Computed values

ordered PbS0.5Se0.5(11-20) slab (space group #166), 10.8 Å film by PBE0@PBE => VBM depth below vacuum 5.18 eV
L10 NiFe by LDA => magnetization M 1.52 Bohr magnetons per atom [experimental value: Fe0.5Ni0.5 (alloy, Fm-3m): saturation moment per atom 1.65 μB (magnetisation)]
NbW2Si6 (space group C222) by PBEsol => unit cell dimension a 4.671 Å, length of lattice vector b 8.036 Å, unit-cell parameter c 6.534 Å
AgF (space group #221) by SevenNet-0 (machine-learned potential) => volume 14.1 Å³ per atom [experimental value: AgF (Fm-3m): volume 14.89 Å³/atom (diffraction)]